Computed values

* rhombohedral germanium telluride, +2% axial strain in the [11-20] direction: r²SCAN lattice parameter along the a axis 4.192 Å, c 10.95 Å, crystal density 5.911 g/cm³, ⟨dNN⟩ 2.801 Å, min. Ge–1NN distance 2.801 Å, maximum first-shell bond length around germanium 3.309 Å [experimental value: unstrained GeTe (R3m): a = 4.16, c = 10.677 Å (powder XRD); unstrained GeTe (rhombohedral, R3m): density 6.18 g/cm³ (300 K)]
* molybdenum diboride in #59: HSE ΘD (elastic) 917.6 K [experimental value: MoB2 (phase not stated): Debye temperature 534 K (calorimetric, low temperature, acoustic modes only convention, low-temperature heat capacity)]
* ordered Mg0.75Cd0.25S0.25Se0.25Te0.5 in #8, under an applied pressure of 3 GPa: HSEsol calculated energy band gap 2.39 eV
* calcium gallium selenide Ca2Ga2Se5 in #164: M06-SX calculated min. direct gap 1.177 eV
* Co2SbAsS2 in P21: GGA-PBEsol E_f -0.49 eV atom⁻¹
* rubidium iron fluoride RbFeF6 in #166: GGA-PBEsol (remark: doubtful) directional harmonic mean hole mass ⟨1/mh*⟩⁻¹ 4.448 m_e
* WNi2 in Immm, -2% biaxial strain in the (001) plane: r²SCAN (remark: without LO-TO splitting) highest-frequency Γ mode without LO–TO splitting 287 cm^-1
* elpasolite CLYB: SCAN+rVV10 volume 32.9 Å3/atom
* GeS2 in P3121: CHGNet 0.3.0 (machine-learned potential) volume 23.3 Å3/atom [experimental value: GeS2 (I-42d): volume 22.88 Å³/atom (diffraction)]
* Ag2ZnSiTe4 in #82: r²SCAN electron effective mass m* 0.11 m_e
* intermetallic HfTi2 in #189: GAM E_f 0.04 eV atom⁻¹
* intermetallic Ba2ZnCu in #123, in the Ba2AuCu lattice: rev-vdW-DF2 (remark: doubtful) Fermi velocity averaged over the Fermi surface 3.628 10⁵ m/s
* gold gallium telluride AuGaTe2 in #122, +1.2% axial strain in the [110] direction: GGA-PBEsol (remark: without LO-TO splitting) highest-frequency Γ mode without LO–TO splitting 196 cm^-1
* BaIrRhB2 in I-4m2: LAK volume 18.2 Å3/atom
* intermetallic Pd4AuIn in #12: GGA-PBEsol (remark: without LO-TO splitting) highest-frequency Γ mode without LO–TO splitting 202 cm^-1
* intermetallic FeIr2Rh in #119: GGA-PBEsol K0 284 GPa
* BeCd3Se2Te2 in #25, in the BeMg3Se2Te2 lattice: GGA-PBEsol (remark: doubtful) ε∞ (isotropic average) 8.191, mean long-wavelength refractive index 2.862
* alpha-Sn in Fd-3m: r²SCAN volume 35.4 Å3/atom [experimental value: volume 34.19 Å³/atom (diffraction)]
* ordered Cs0.5K0.5HI2 in #97, under an applied pressure of 1 GPa: CHGNet 0.3.0 (machine-learned potential) lowest optical phonon frequency at Γ (imaginary shown as negative) -654.6 cm^-1
* CsRbAg2Se2 in P4mm: GGA-PBEsol E_f -0.63 eV atom⁻¹
* YTeH in #187, ε = -3.6% along [0001], all other strain components zero: GGA-PBEsol strain energy 12.77 meV per atom, σ (uniaxial, tension positive) -6.139 GPa
* CuAuCdGeS3Te in #1, under an applied pressure of 2 GPa: MACE-MPA-0 (machine-learned potential) (remark: without LO-TO splitting) highest-frequency Γ mode without LO–TO splitting 319 cm^-1
* Sr2ScNbO6 in Fm-3m: GGA-PBEsol electron effective mass m* 0.57 m_e
* Ta3GeC in #63: HSE volume 14.5 Å3/atom
* InHOS in #11: r²SCAN ε∞ (isotropic average) 4.382, mean long-wavelength refractive index 2.093
* potassium magnesium phosphide KMg4P3 in #123: PET-MAD-S 1.6+D3(BJ) (machine-learned potential) K0 33 GPa
* NaZrAsO5 in C2/c: SevenNet-0 (machine-learned potential) lowest optical phonon frequency at Γ (imaginary shown as negative) 47.59 cm^-1
* half-Heusler ZrPdGe in #216: PET-OMat-S (machine-learned potential) lowest optical phonon frequency at Γ (imaginary shown as negative) 176.6 cm^-1
* LiPd2Si in Fm-3m: GGA-PBEsol (remark: without LO-TO splitting) highest-frequency Γ mode without LO–TO splitting 443 cm^-1
* intermetallic MgCuInSn in #156: optB86b-vdW volume 22.2 Å3/atom
* MoNi3 in P63/mmc: MACE-MPA-0 (machine-learned potential) lowest optical phonon frequency at Γ (imaginary shown as negative) 95.42 cm^-1
* intermetallic TaCo5 in #65: GGA-PBEsol (remark: without LO-TO splitting) highest-frequency Γ mode without LO–TO splitting 284 cm^-1